According to DFT-PBE, beta-manganese pyrovanadate has a largest spin moment on one atom of 4.128 μB. In the lab, Mn2V2O7 (alpha, triclinic, P-1) shows an ordered moment of 5.19 μB (single crystal, for Mn, 4 K, single-crystal neutron diffraction refinement).